First-principles data

Formula & Space group & Method & V/N [Å³/atom] & lab value \\
\hline
tetragonal MoClF2 & I41/amd, No. 141 & r²SCAN+U & 23.6 & - \\
hexagonal Tl2YCuTe3 & P63/mmc, No. 194 & r²SCAN+rVV10 & 31.1 & - \\
tetragonal CaPbS2 & P4/nmm, No. 129 & r2SCAN & 25.1 & - \\
rhombohedral MgBe5N4 & R3m, No. 160 & HSEsol & 7.1 & - \\
trigonal LaMgAlSi2 & P3m1, No. 156 & r2SCAN & 23.2 & - \\
hexagonal MoPtSi & P-62m, No. 189 & PBE & 14.8 & - \\
monoclinic P2O5 & C2, No. 5 & r²SCAN+rVV10 & 11.9 & P2O5 (Pnma): volume = 11.50 Å³/atom (233 K, diffraction) \\
Fe2V2MoO11 & P3 & r²SCAN+U & 18.8 & - \\
CaIrO3-type NaMgF3 & - & r2SCAN & 10.9 & NaMgF3 (Pnma): volume = 11.28 Å³/atom (diffraction) \\
cubic LuPb3 & Pm-3m, No. 221 & r2SCAN & 28.1 & - \\
tetragonal BaAgSb & P4/nmm, No. 129 & r²SCAN+rVV10 & 30.8 & BaAgSb (P63/mmc): volume = 30.99 Å³/atom (diffraction) \\
triclinic Li4MnFe3O8 & P-1, No. 2 & r²SCAN+U & 9.1 & - \\
PaRuSbAs & P4/nmm & PBE & 20.8 & - \\
monoclinic PtI8 & C2/m, No. 12 & r²SCAN+D4 & 41.9 & - \\
tetragonal CaLu2H6 & I4/mmm, No. 139 & r2SCAN & 11.1 & - \\
monoclinic PdRuF7 & P21/m, No. 11 & r²SCAN+rVV10 & 14.3 & - \\